Simulation summary

Cs2AgBiCl6 double perovskite [Fm-3m], -3.6% biaxial strain in the (111) plane by PBE → atomic volume 31.7 Å3/atom; vs measured: unstrained Cs2AgBiCl6 (Fm-3m): volume 31.43 Å³/atom (293 K, diffraction)
MoIr [No. 166], +3% isotropic strain within the (0001) plane by PBEsol → cell parameter a 2.814 Å, lattice parameter c 13.34 Å, calculated density 15.69 g/cm^3, average distance from each atom to its closest neighbor 2.754 Å, shortest Ir–X distance (X in the first shell) 2.754 Å, maximum first-shell bond length around iridium 2.814 Å
chromic anhydride [No. 40] by r²SCAN+D3(BJ) → cell parameter a 5.722 Å, cell parameter along the b axis 8.299 Å, lattice parameter c 4.691 Å, calculated density 2.981 g/cm^3; vs measured: a = 5.743, b = 8.557, c = 4.789 Å (diffraction, on the paper's own axes), density 2.81 g/cm³ (orthorhombic)
W₃ReSe₈ [No. 187] by PBE+D3(BJ) → net spin moment 0.03 Bohr magnetons per atom
Sb₁₀Te₃ [No. 166], -1.5% isotropic strain within the (0001) plane by PET-OMat-S (machine-learned potential) → atomic volume 32.6 Å3/atom; vs measured: unstrained Sb10Te3 (R-3m): volume 30.84 Å³/atom (293 K, diffraction)
nickel monotelluride [No. 166] by PBE → DOS within ~0.2 eV of EF 0.578 states/eV per atom, average Fermi velocity 5.811 10⁵ m/s
VW2N3 [Amm2] by r²SCAN → atomic volume 9.7 Å3/atom
NaNbOH3 [P-1], at 9 GPa by PBE → DOS within ~0.4 eV of EF 0.224 states/eV per atom
NiAs-type titanium monoarsenide, optimized from the NiAs prototype by LDA → atomic volume 16.7 Å3/atom
CdI2-type hafnium(IV) sulfide, biaxially strained by +1% in the (0001) plane, cell otherwise fixed by PBE+D3(BJ) (remark: without LO-TO splitting) → top zone-centre optical mode 328 cm⁻¹; vs measured: unstrained HfS2 (P-3m1): highest zone-centre phonon 338 cm⁻¹ (Raman at room temperature)
MgZnH₃F [No. 38] by PBEsol → lowest Γ-point phonon frequency excluding acoustic modes (imaginary reported as negative) 45.51 cm⁻¹
Ag7Cd [Cmmm], +2% biaxial strain in the (010) plane by GFN1-xTB (tight binding) → E(ε) − E(0) 3.332 meV/atom, mean in-plane stress (negative in compression) 1.332 GPa
MnMo₃P₄ [No. 187], under 5 GPa by revPBE → net spin moment 0.08 Bohr magnetons per atom
SrAl2HfO6 [P4/mmm] by r²SCAN → calculated smallest direct gap 3.212 eV
ScVNb₂O₈ [No. 21], lattice fixed to that of ScAlNb₂O₈ by WC → DOS within ~0.4 eV of EF 0.368 states/eV per atom, spin polarization near EF 86.99 %, largest on-site spin moment 1.531 Bohr magnetons
CoCu₅ [No. 123] by EAM (force field) → c44 78.87 GPa, Voigt-Reuss-Hill Poisson ratio ν_VRH 0.328, aggregate compressional wave velocity VP 4.766 km s⁻¹, transverse acoustic velocity vT in polycrystalline form 2.413 km s⁻¹, Debye temperature from elastic constants 354.7 K
MgZnO₂ [No. 166], +1.2% isotropic strain within the (0001) plane by CHGNet 0.3.0 (machine-learned potential) → E(ε) − E(0) 2.525 meV/atom, mean in-plane stress (negative in compression) 3.319 GPa
CrCuSeTe [No. 156] by MACE-MPA-0 (machine-learned potential) → formation enthalpy -0.17 eV/atom
Ta₂W₃C₂N₃ [No. 156] by PET-OMAD-S (machine-learned potential) → B0 353 GPa
PbGe₂SiS₅ [No. 8] by PBE → mh* (harmonic average over directions) 0.530 m₀
CrFeNi₂P₂ [No. 189], +3% isotropic strain within the (0001) plane by PBE → (0001) out-of-plane strain -2.485 %
TaNb₄CN₄ [No. 38], under 8 GPa by r²SCAN → cell parameter a 2.853 Å, cell parameter along the b axis 2.946 Å, lattice parameter c 25.49 Å, calculated density 9.619 g/cm^3, average distance from each atom to its closest neighbor 2.209 Å, shortest N–X distance (X in the first shell) 2.182 Å
Ag3NiAl4 [R3], on the lattice of Pt3NiAl4 by PBEsol → average distance from each atom to its closest neighbor 2.492 Å, mean distance between the silver site and the 13 closest atoms 2.767 Å
lead zirconate titanate 50/50 [No. 123] by PBE (remark: doubtful) → mh* (harmonic average over directions) 0.473 m₀